Calculated properties

Calculations on L12 MgAl₃ with r²SCAN yield a bulk elastic modulus of 75 GPa.

Calculations on a (10-11) slab of AlB2-type lutetium diboride with r²SCAN yield a work function of 3.56 eV.

Calculations on Y₄Cr₂NbSbO₁₄ (space group No. 5) with r2SCAN+U yield a bulk elastic modulus of 186 GPa.

With Boltzmann equation in the hybrid HSE06, we obtain for YGeAsO₆ (space group No. 149) (temperature: 300) an average lattice thermal conductivity at 300 K from the Boltzmann transport equation (HSE06) of 15.05 W/(m K), a phonon thermal conductivity κph in the direction where it is lowest, from the Boltzmann equation with HSE06 at 300 K of 11.97 W/(m K), a ratio of largest to smallest principal lattice thermal conductivity at 300 K from the phonon Boltzmann equation at the HSE06 level of 1.39, a HSE06 mean relative line width of the phonon modes at 300 K from the Peierls-Boltzmann equation of 0.96 % and a fractional contribution of the wave-like channel to κph at T = 300 K (BTE, HSE06 force constants) of 1.76 %.

Calculations on W₂Si₃P₆Se (space group No. 156) with rev-vdW-DF2 yield a formation energy per atom of -0.30 eV atom⁻¹.

With r2SCAN+rVV10, we obtain for Ir₄GaGe₃ (space group No. 146) a crystallographic density Dx of 15.14 g/cm3, a formation energy ΔEcp relative to the most competing phases of 150 meV/atom, an E_coh per atom of 5.91 eV atom⁻¹ and a density of states at the Fermi level of 0.62 per eV per atom.

With r2SCAN+rVV10, we obtain for KRhSe2 (space group R-3m) a rigidity modulus of 34 GPa and an elastic modulus (E) of 86 GPa.

With Boltzmann equation in r2SCAN+U, we obtain for MgCo(CO₃)₂ (space group No. 148) (temperature: 300) (remark: without scattering by spins) an average lattice thermal conductivity at 300 K (r2SCAN+U) of 10.6 W/(m K), a κ_lat along the lowest-conductivity axis (T = 300 K, BTE, r²SCAN+U) of 9.75 W/(m K) and a ratio of maximum to minimum directional lattice thermal conductivity at 300 K from the Boltzmann transport equation with r2SCAN+U of 1.13.

With r²SCAN, we obtain for a (130) slab of Cs₂CrTe₂ (space group No. 72) a work function of 1.97 eV.

With r²SCAN, we obtain for Ni₂PdP (space group No. 63) a formation energy per atom of -0.49 eV atom⁻¹.

With Boltzmann equation in r2SCAN, we obtain for alumotantite (aluminium tantalate) (temperature: 300) a Tr(κL)/3 (r2SCAN, T = 300 K) of 11.2 W/(m K), a smallest principal value of the lattice thermal conductivity tensor at 300 K from the Boltzmann transport equation with r²SCAN of 6.91 W/(m K), a max-to-min anisotropy ratio of the phonon thermal conductivity at 300 K from r²SCAN BTE calculations of 2.03, an average frequency-normalised phonon linewidth at 300 K (Boltzmann transport, r2SCAN) of 1.23 % and a relative coherence contribution to the lattice thermal conductivity at 300 K (BTE, r2SCAN) of 5.55 %. In experiments on AlTaO4 (C2/m), the thermal conductivity is 3.9 W/(m K) (polycrystal, 94.5% dense, 298 K, laser flash with DSC heat capacity).

Calculations on Li₅Sr₂Mg₂O₂F₉ (space group No. 99) with r²SCAN yield an average volume per atom of 10.8 Å³ per atom.

Calculations on LiBi₃S₅ (space group No. 12) with r2SCAN+rVV10 yield a wavenumber of the lowest optical phonon at the Γ point of 19 cm^-1, a highest zone-centre phonon wavenumber with the longitudinal-optical (LO) correction of 378 cm^-1, a static birefringence of 9.75 and a lowest polar phonon frequency of 19 cm^-1.

Calculations on CaY₃C₆ (space group No. 161) with r²SCAN yield a crystallographic density Dx of 4.38 g/cm3, a formation energy ΔEcp relative to the most competing phases of 106 meV/atom, an E_coh per atom of 6.33 eV atom⁻¹ and a density of states at the Fermi level of 0.39 per eV per atom.

With r²SCAN, we obtain for LaHfTaO6 (space group Pna21) (temperature: 300) a largest eigenvalue of κ_lat (r2SCAN, phonon BTE, T = 300 K) of 8.08 W/(m K), an isotopically pure average lattice thermal conductivity at 300 K (r2SCAN, BTE) of 6.57 W/(m K), a four-phonon (4ph) share of scattering among the phonons responsible for heat transport at 300 K from the Peierls–Boltzmann equation in r2SCAN of 3.0 %, a MFP below which phonons contribute 50% of κ_lat at 300 K (r²SCAN, BTE) of 50.9 nm, a phononic thermal conductivity κph parallel to the crystallographic a axis at 300 K from the BTE at the r2SCAN level of 5.40 W/(m K) and a BTE-calculated b-direction phonon thermal conductivity κph at 300 K in r2SCAN of 6.01 W/(m K).

Calculations on Cu₂Ge₃O₈ (space group No. 12) with r2SCAN+U yield an average volume per atom of 10.3 Å³ per atom.

Calculations on perovskite strontium hafnium sulfide with r2SCAN+rVV10 yield a calculated energy gap of 1.79 eV.

Calculations on Re₂B (space group No. 194) with r2SCAN+rVV10 yield a formation energy per atom of -0.23 eV atom⁻¹.

Calculations on TaNiAl (space group No. 216) (temperature: 300) with r²SCAN yield a largest eigenvalue of κ_lat (r2SCAN, phonon BTE, T = 300 K) of 40.60 W/(m K), an isotopically pure average lattice thermal conductivity at 300 K (r2SCAN, BTE) of 40.83 W/(m K), a four-phonon (4ph) share of scattering among the phonons responsible for heat transport at 300 K from the Peierls–Boltzmann equation in r2SCAN of 2.8 %, a MFP below which phonons contribute 50% of κ_lat at 300 K (r²SCAN, BTE) of 632.3 nm, a phononic thermal conductivity κph parallel to the crystallographic a axis at 300 K from the BTE at the r2SCAN level of 40.60 W/(m K) and a BTE-calculated b-direction phonon thermal conductivity κph at 300 K in r2SCAN of 40.60 W/(m K).

Calculations on Zn₂SbI (space group No. 122) (temperature: 300, mass of: I, mass: 35.5) with Boltzmann equation in r2SCAN+rVV10, with I's mass set to 35.5 yield a Tr(κph)/3 at T = 300 K from the phonon Boltzmann equation at the r2SCAN level, with one atomic species assigned a different mass of 0.91 W/(m K), a largest eigenvalue of κ_lat (r2SCAN, phonon BTE, T = 300 K, one element's mass altered) of 0.97 W/(m K), a lowest directional κL at 300 K (r2SCAN, phonon BTE, mass of one element altered) of 0.88 W/(m K), a κL,max/κL,min at 300 K (r²SCAN, BTE, mass of one element modified) of 1.10, an orientationally averaged lattice thermal conductivity κl at 300 K with monoisotopic elements and mass substitution on one species (Peierls–Boltzmann equation, r2SCAN) of 0.91 W/(m K) and a mean relative phonon linewidth at 300 K (BTE, r2SCAN, one element's mass changed) of 7.74 %.

With r²SCAN, we obtain for LaNiO₂ (space group No. 123) a volume-normalized absorption cross-section of a small spherical particle in water, averaged over λ = 400–700 nm of 9.8 μm² per μm³.

With r²SCAN, we obtain for La₃AlTiTe₇ (space group No. 173) (remark: the magnetic order is undecided) a largest local moment of 1.45 Bohr magnetons, a Js of 0.06 T and a FM stabilisation energy against the most favourable competing order of 0.0 meV per magnetic atom.

With r2SCANh, we obtain for Bi₂BeO₄ (space group No. 70) a calculated energy gap of 2.63 eV.

With r2SCAN's bands fitted to HSE06's (with spin-orbit coupling), we obtain for Na2MgSi (space group P63/mmc) (temperature: 600, bands: hse06, carriers: holes, doping: 19) a HSE06 band gap of the underlying bands, including spin–orbit coupling of 0.36 eV.

Calculations on NiAs-type MgPo (space group P63/mmc) with r2SCAN+rVV10 yield a phononic thermal conductivity κph parallel to the crystallographic a axis at 300 K from the BTE at the r2SCAN level of 1.83 W/(m K), a BTE-calculated b-direction phonon thermal conductivity κph at 300 K in r2SCAN of 1.83 W/(m K), a phonon thermal conductivity along the c axis at 300 K from r2SCAN Boltzmann transport calculations of 2.86 W/(m K), a MFP below which phonons contribute 50% of κ_lat at 300 K (r²SCAN, BTE) of 13.4 nm, an isotopically pure average lattice thermal conductivity at 300 K (r2SCAN, BTE) of 2.18 W/(m K) and a four-phonon (4ph) share of scattering among the phonons responsible for heat transport at 300 K from the Peierls–Boltzmann equation in r2SCAN of 14.3 %.

With r2SCAN+U, we obtain for Tl₅V₃O₁₂ (space group No. 15) a crystallographic density Dx of 6.64 g/cm3 and a formation energy ΔEcp relative to the most competing phases of 35 meV/atom.

Calculations on Zn₂Sc₂O₅ (space group No. 160) with Boltzmann equation in r2SCAN yield a relative coherence contribution to the lattice thermal conductivity at 300 K (BTE, r2SCAN) of 3.43 %, a lattice thermal conductivity anisotropy κ_max/κ_min at 300 K (r2SCAN) of 1.5, a smallest principal value of the lattice thermal conductivity tensor at 300 K calculated with the r²SCAN functional of 8.13 W/(m K), a mode-averaged phonon linewidth normalized by frequency at 300 K with the r2SCAN meta-GGA of 2.6 % and a lattice thermal conductivity (κxx + κyy + κzz)/3 at 300 K (r2SCAN, BTE) of 10.57 W/(m K).

Calculations on ScIn₂S₄ (space group No. 74) with phonons alone in r2SCAN, at 300 K yield an electron MFP at 300 K from r²SCAN of 1.9 nm.

Calculations on the (110) surface of Bi2TiO5 (space group Cmc21) with r²SCAN yield a surface energy σ of 0.77 J/m².

With r²SCAN, we obtain for a (021) slab of C49 zirconium disilicide a surface energy σ of 1.44 J/m².

Calculations on ScPt₃H (space group No. 221) with r²SCAN yield a crystallographic density Dx of 15.84 g/cm3, a formation energy ΔEcp relative to the most competing phases of 108 meV/atom, an E_coh per atom of 5.45 eV atom⁻¹ and a density of states at the Fermi level of 0.04 per eV per atom.

Calculations on CrRu(BO₃)₂ (space group No. 148) (temperature: 300) with Boltzmann equation in the hybrid HSE06 yield a HSE06 mean relative line width of the phonon modes at 300 K from the Peierls-Boltzmann equation of 0.56 % and a fractional contribution of the wave-like channel to κph at T = 300 K (BTE, HSE06 force constants) of 0.47 %.